Na₃As [P6₃/mmc, no. 194]
functional: DFT-PBEsol
Hill-averaged shear modulus GH: 14.02 GPa
E_VRH: 35.06 GPa
elastic tensor component C11: 46.90 GPa
elastic tensor component C12: 19.38 GPa
elastic tensor component C13: 5.60 GPa
elastic tensor component C33: 56.04 GPa

Au₂PdIn [P3m1, no. 156]
functional: PET-OMAD-S (machine-learned potential)
Hill-averaged shear modulus GH: 24.71 GPa
E_VRH: 69.56 GPa
elastic tensor component C11: 131.2 GPa
elastic tensor component C12: 105.1 GPa
elastic tensor component C13: 133.1 GPa
elastic tensor component C33: 217.4 GPa

CuRh3 [Pm-3m]
functional: PET-OMAD-S (machine-learned potential)
Hill-averaged shear modulus GH: 102.8 GPa
E_VRH: 270.9 GPa
highest phonon frequency at q = 0 for the cell used in the calculation: 229.6 cm-1
mixing enthalpy (reference states: Rh and Cu, both in space group Fm-3m): 111.6 meV atom⁻¹
Voigt-Reuss-Hill Poisson ratio ν_VRH: 0.317
polycrystalline P-wave velocity: 5.701 km s⁻¹

TiNbCN [I4₁md, no. 109]
functional: PET-OMat-S (machine-learned potential)
Hill-averaged shear modulus GH: 164.6 GPa
E_VRH: 410.3 GPa
elastic tensor component C11: 575.5 GPa
elastic tensor component C12: 133.7 GPa
elastic tensor component C13: 133.8 GPa
elastic tensor component C33: 479.6 GPa
observed: TiNbCN (alloy, Fm-3m): Young's modulus = 460 GPa (sound velocity)

Nb₂WCN₂ [P3m1, no. 156]
functional: PET-MAD-S 1.6 (machine-learned potential)
Hill-averaged shear modulus GH: 200.2 GPa
E_VRH: 484.7 GPa
elastic tensor component C11: 510.8 GPa
elastic tensor component C12: 164.4 GPa
elastic tensor component C13: 121.4 GPa
elastic tensor component C33: 684.7 GPa

diamond (C)
functional: DFT-PBEsol
Hill-averaged shear modulus GH: 526.0 GPa
E_VRH: 1136 GPa
elastic tensor component C11: 1069 GPa
elastic tensor component C12: 141.6 GPa
elastic tensor component C44: 572.3 GPa
observed: shear modulus = 535.7 GPa (295 K, Voigt-Reuss-Hill average of measured elastic constants), Young's modulus = 1000 GPa (diamond, type IIa), C11 = 1076 GPa (diamond, 300 K), C12 = 125 GPa (diamond, single crystal, 298 K, adiabatic), C44 = 576 GPa (diamond, 300 K)

InAlN₂ [R-3m, no. 166]
functional: DFT-PBEsol
Hill-averaged shear modulus GH: 134.7 GPa
E_VRH: 334.2 GPa
elastic tensor component C11: 411.4 GPa
elastic tensor component C12: 133.4 GPa
elastic tensor component C13: 93.30 GPa

3C-SiC, at p = 4 GPa
functional: PET-OMAD-S (machine-learned potential)
Hill-averaged shear modulus GH: 176.3 GPa
E_VRH: 420.7 GPa
elastic tensor component C11: 386.0 GPa
elastic tensor component C12: 149.6 GPa
elastic tensor component C44: 230.6 GPa
Voigt-Reuss-Hill Poisson ratio ν_VRH: 0.193
observed: SiC (3C, F-43m) at ambient pressure: C44 = 250 GPa; SiC (cubic, F-43m) at ambient pressure: C11 = 390 GPa; SiC (β, F-43m) at ambient pressure: shear modulus = 168 GPa (single crystal, unrelaxed, resolved on {111}<110> slip system, from measured elastic constants), Young's modulus = 400 GPa (ceramic), C12 = 142 GPa (single crystal, 298 K); SiC (β, ZnS type, F-43m) at ambient pressure: Poisson's ratio = 0.192

InAlP₂ [P3m1, no. 156]
functional: PET-OMAD-S (machine-learned potential)
Hill-averaged shear modulus GH: 34.19 GPa
E_VRH: 88.70 GPa
elastic tensor component C11: 120.0 GPa
elastic tensor component C12: 54.25 GPa
elastic tensor component C13: 40.27 GPa
elastic tensor component C33: 146.9 GPa

W₄Nb [R-3m, no. 166]
functional: PET-OMAD-S (machine-learned potential)
Hill-averaged shear modulus GH: 103.3 GPa
E_VRH: 274.2 GPa
elastic tensor component C11: 402.5 GPa
elastic tensor component C12: 195.5 GPa
elastic tensor component C13: 197.1 GPa
elastic tensor component C33: 400.2 GPa

KYS₂ [R-3m, no. 166]
functional: DFT-PBEsol
Hill-averaged shear modulus GH: 30.25 GPa
E_VRH: 74.81 GPa
elastic tensor component C11: 97.19 GPa
elastic tensor component C12: 26.08 GPa
elastic tensor component C13: 26.00 GPa

WRuSi [F-43m, no. 216]
functional: PET-OMat-S (machine-learned potential)
Hill-averaged shear modulus GH: 71.32 GPa
E_VRH: 194.5 GPa
elastic tensor component C11: 299.7 GPa
elastic tensor component C12: 205.7 GPa
elastic tensor component C44: 94.35 GPa
Voigt-Reuss-Hill Poisson ratio ν_VRH: 0.363

Cs2NaBiCl6 [Fm-3m]
functional: DFT-PBEsol
Hill-averaged shear modulus GH: 10.20 GPa
E_VRH: 26.13 GPa
elastic tensor component C11: 41.98 GPa
elastic tensor component C12: 8.77 GPa
elastic tensor component C44: 7.28 GPa

Ga₂PAs [R-3m, no. 166], at the lattice parameters of Al₂PAs
functional: PET-OMat-S (machine-learned potential)
Hill-averaged shear modulus GH: 31.25 GPa
E_VRH: 84.96 GPa
elastic tensor component C11: 143.7 GPa
elastic tensor component C12: 70.08 GPa
elastic tensor component C13: 89.71 GPa
elastic tensor component C33: 120.6 GPa

InBNP [P3m1, no. 156]
functional: PET-OMAD-S (machine-learned potential)
Hill-averaged shear modulus GH: 65.23 GPa
E_VRH: 167.9 GPa
elastic tensor component C11: 229.3 GPa
elastic tensor component C12: 72.80 GPa
elastic tensor component C13: 66.34 GPa
elastic tensor component C33: 325.1 GPa

CsRbO6Br2 [R3m]
functional: MACE-MPA-0 (machine-learned potential)
remark: doubtful: it relaxed to a cell whose proportions differ from the given one's by over 8%
Hill-averaged shear modulus GH: 7.92 GPa
E_VRH: 20.09 GPa
elastic tensor component C11: 31.64 GPa
elastic tensor component C12: 12.09 GPa
elastic tensor component C13: 10.42 GPa
elastic tensor component C33: 13.87 GPa

AgAl₃ [Cmmm, no. 65]
functional: PET-OMAD-S (machine-learned potential)
Hill-averaged shear modulus GH: 30.25 GPa
E_VRH: 81.49 GPa
Voigt-Reuss-Hill Poisson ratio ν_VRH: 0.347
polycrystalline P-wave velocity: 5.181 km s⁻¹
transverse wave speed cT in a polycrystalline solid: 2.507 km s⁻¹
ΘD (elastic): 330.9 K

cubic SrF₂
functional: DFT-PBEsol
Hill-averaged shear modulus GH: 34.44 GPa
E_VRH: 89.40 GPa
elastic tensor component C11: 125.5 GPa
elastic tensor component C12: 47.77 GPa
elastic tensor component C44: 31.77 GPa
highest phonon frequency at q = 0 for the cell used in the calculation: 350.7 cm-1
observed: shear modulus = 35 GPa (298 K, ultrasonic pulse superposition), Young's modulus = 89.8 GPa (260 K, Hill average of single-crystal elastic constants), C11 = 125 GPa (single crystal, 298 K, adiabatic), C12 = 43.05 GPa (fluorite, single crystal, 300 K, ultrasonic), C44 = 31.28 GPa (fluorite, single crystal, 300 K, ultrasonic)

TiCuAl [P3m1]
functional: DFT-PBEsol
Hill-averaged shear modulus GH: 46.39 GPa
E_VRH: 122.7 GPa
elastic tensor component C11: 179.8 GPa
elastic tensor component C12: 72.41 GPa
elastic tensor component C13: 74.12 GPa
elastic tensor component C33: 245.0 GPa

chalcopyrite CuGaTe₂
functional: PET-OMAD-S (machine-learned potential)
Hill-averaged shear modulus GH: 22.38 GPa
E_VRH: 58.89 GPa
elastic tensor component C11: 71.31 GPa
elastic tensor component C12: 44.41 GPa
elastic tensor component C13: 44.02 GPa
elastic tensor component C33: 71.27 GPa
observed: Young's modulus = 60.4 GPa (chalcopyrite, ultrasound)

rock-salt KF
functional: DFT-PBEsol
Hill-averaged shear modulus GH: 18.33 GPa
E_VRH: 46.60 GPa
elastic tensor component C11: 71.80 GPa
elastic tensor component C12: 14.94 GPa
elastic tensor component C44: 13.57 GPa
observed: shear modulus = 16 GPa, Young's modulus = 41 GPa, C11 = 64.9 GPa (cubic, single crystal, 295 K), C12 = 15.2 GPa (cubic, single crystal, 295 K), C44 = 12.52 GPa (single crystal, 300 K)

HfPtSi [F-43m]
functional: PET-OMAD-S (machine-learned potential)
Hill-averaged shear modulus GH: 59.65 GPa
E_VRH: 158.7 GPa
elastic tensor component C11: 217.9 GPa
elastic tensor component C12: 124.3 GPa
elastic tensor component C44: 70.11 GPa
Voigt-Reuss-Hill Poisson ratio ν_VRH: 0.330

rock-salt CsCl [Fm-3m]
functional: revTPSS
Hill-averaged shear modulus GH: 6.11 GPa
E_VRH: 15.70 GPa
elastic tensor component C11: 27.18 GPa
elastic tensor component C12: 4.68 GPa
elastic tensor component C44: 3.96 GPa
observed: CsCl (Pm-3m): shear modulus = 10.1 GPa (298 K, Hill average of single-crystal elastic constants, ultrasonic); CsCl (cubic, Pm-3m): Young's modulus = 25 GPa (293 K, polycrystal average from single-crystal data)

In₃P₂Sb [I-4m2, no. 119]
functional: DFT-PBEsol
Hill-averaged shear modulus GH: 26.45 GPa
E_VRH: 68.66 GPa
elastic tensor component C11: 97.95 GPa
elastic tensor component C12: 27.94 GPa
elastic tensor component C13: 44.58 GPa
elastic tensor component C33: 79.49 GPa